DFT results

formula	space group	system	theory	remark	work function φ [eV]	observed
delafossite silver indium oxide (10-10) surface	R-3m, rhombohedral	film thickness 3.8 Å	GGA-PBEsol	-	5.31	-
Cu2Y3Zn4 (001) surface	C2/m, monoclinic	film thickness 7.6 Å	GGA-PBEsol	-	3.64	-
CaCuRuSi2	-	(100)-oriented film, thickness t ≈ 8 Å	HSE12s	-	3.90	-
HfNTi (11-20) surface	P3m1, trigonal	film thickness 15.5 Å	HSEsol	-	3.11	-
PtAg	P-3m1	(10-10) surface, 9.6 Å film	N12	doubtful: the cells may differ in a second way, such as a distortion that only some of them made, so their differences needn't come from the stated change	4.66	-
Ga5IrSc3 (10-10) surface	P-62m, hexagonal	film thickness 5.7 Å	HSE	-	3.85	-
La2AsTe	P4/mmm	(110) surface, 9.4 Å film	r²SCAN	doubtful	2.88	-
In8Sn3 (100) surface	C2/m, monoclinic	film thickness 5.1 Å	vdW-DF	-	3.90	-
C40 titanium disilicide (11-20) surface	P6222, hexagonal	film thickness 8.6 Å	vdW-DF2	-	4.02	TiSi2 (Fddd): work function 3.95 eV
CaMgSc2Zn4 (10-10) surface	R-3m, rhombohedral	film thickness 6.8 Å	GGA-PBEsol	-	3.41	-
AlSi2Zr2 (100) surface	Immm, orthorhombic	film thickness 3.9 Å	HSE	-	4.56	-
Ir6Mg5Ti (001) surface	Immm, orthorhombic	film thickness 6.5 Å	HSE	-	4.33	-
CuMg4Ni (101) surface	P4/mcc, tetragonal	film thickness 4.0 Å	r²SCAN	-	3.50	-
IrRu2Si3 (101) surface	P4/mmm, tetragonal	film thickness 5.6 Å	r2SCAN+SOC	-	4.46	-
Ni3Ge	Pmmn	(001) surface, 8.6 Å film	r²SCAN	-	4.96	-
Hf2MnRh	Fm-3m	(110) surface, 6.7 Å film	r²SCAN	-	4.16	-
BaSrPdAl	R3m	(11-20) surface, 8.8 Å film	HSE03	-	2.74	-
Al12Cr	-	(001)-oriented film, thickness ~8 Å, Si replacing the outermost Al atoms	r²SCAN	-	4.40	-
La3Ni2Si3	Cmcm	(001) surface, 7.6 Å film	r2SCAN+rVV10	-	3.85	-
MoTe4W	Pmn21, orthorhombic	two-dimensional crystal, 2-layer slab	r2SCAN+D3(BJ)	-	4.66	-
NbPd2	-	(110)-oriented film, thickness t ≈ 9 Å	DFT-LDA	-	5.02	-
CaLa4N4 (001) surface	I4/m, tetragonal	film thickness 5.3 Å	SG4	-	2.17	-
AgGe2La2Pd (11-20) surface	P-6m2, hexagonal	film thickness 4.4 Å	GGA-PBEsol	-	3.91	-
GaIrZr4 (100) surface	I422, tetragonal	film thickness 16.5 Å	optB88-vdW	-	3.56	-
AuCa6Pt5 (001) surface	Immm, orthorhombic	film thickness 14.7 Å	GGA-PBEsol	-	2.98	-
MoS2Se2Ta	P2/m, monoclinic	two-dimensional crystal, 1-layer	r2SCAN+D3(BJ)	doubtful	5.97	-
Pt3Se7TaTe	Pm, monoclinic	two-dimensional crystal, 2-layer slab	r2SCAN+D3(BJ)	doubtful	4.76	-
AuGa5Ti6 (001) surface	Immm, orthorhombic	film thickness 17.7 Å	GGA-PBEsol	-	4.16	-
Ag2AlY3 (10-10) surface	P-3m1, trigonal	film thickness 4.4 Å	GGA-PBEsol	-	3.09	-
full-Heusler HfPd2Sn (110) surface	-	film thickness 4.6 Å	r²SCAN	-	4.17	-
PdYZn (10-10) surface	P-62m, hexagonal	film thickness 12.5 Å	r²SCAN	-	3.21	-
FeSi2 (iron disilicide)	P4/mmm, tetragonal	(001) facet, film thickness 20.4 Å	TM	-	5.54	FeSi2 (Cmce): work function 4.7 eV (film, ultraviolet photoelectron spectroscopy)